First-principles data

Formula & Space group & System & Method & Remark & Calculated band gap [eV] & expt. \\
\hline
In₅GaSb₆ & No. 156 & - & B3PW91 & - & 0.37 & - \\
LiAlS2 & I-42d & - & HISS & - & 5.01 & - \\
Rb2KTcO4 & I-4 & at 2.5 GPa & hybrid DFT (HSE06) & - & 2.33 & - \\
NiAs-type aluminum phosphide & No. 194 & external pressure of 2 GPa & DFT-PBEsol & - & 0.00 & AlP (F-43m) at ambient pressure: band gap 2.5 eV \\
CdGe2Cl6 & C2/m & - & DD-RSH-CAM+SOC & - & 5.00 & - \\
Rh2AuGe & P4/mmm & on the lattice of Rh2CuGe & hybrid DFT (HSE06) & - & 0.00 & - \\
GdNiAs & No. 194 & - & DFT-PBEsol & - & 0.00 & - \\
H (hydrogen) & No. 205 & - & QSGW & doubtful: the pseudopotential, basis or grid may have caused an error & 16.25 & H2 (solid, P63/mmc): optical gap 11.1 eV (solid hydrogen, absorption edge, approximate) \\
KAcTe₂ & No. 194 & - & r²SCAN+D4+SOC & - & 1.97 & - \\
Hf₂ZrNi & No. 123 & - & hybrid DFT (HSE06) & - & 0.00 & - \\
BaCaAg₂P₂ & No. 164 & - & HISS+SOC & - & 0.75 & - \\
Mg5AsP7 & Cm & - & GW (G0W0@r²SCAN) & - & 1.18 & - \\
Al₃BN₂P₂ & No. 115 & - & DFT (LDA) & - & 0.28 & - \\
orthorhombic lanthanum scandate & No. 62 & (001) in-plane biaxial strain of +1.6%, no out-of-plane cell relaxation & GW (G0W0@HSE06) & - & 6.76 & unstrained LaScO3 (Pnma): band gap 6.0 eV (onset of optical conductivity) \\
AgHg₂BSe₂S₂ & No. 31 & - & r²SCANh & - & 1.20 & - \\
La₂ZnSn & No. 25 & - & DFT (r2SCAN) & - & 0.00 & - \\
PdPt₂Al₃ & No. 123 & in the PdNi₂Al₃ lattice & hybrid DFT (HSE06) & - & 0.00 & - \\
Na₂CaSnBr₆ & No. 146 & - & hybrid DFT (HSE06) & - & 4.23 & - \\
CaGaPO & P3m1 & - & GW (G0W0@r²SCAN) & - & 3.11 & - \\
LaPtSb & F-43m & - & hybrid DFT (HSE06) & - & 0.81 & - \\
LaNiAl & No. 12 & - & hybrid DFT (HSE06) & - & 0.00 & LaNiAl (phase not stated): band gap 0 eV (a metal, no gap) \\
Ag₂Hg₂P₂Se₅S₃ & No. 1 & - & B3PW91 & - & 2.28 & - \\
Ca₄Co₄BCSi₂ & No. 12 & - & HISS & - & 0.00 & - \\
PbVO₂H & No. 123 & - & SOGGA & not the ground state & 0.00 & - \\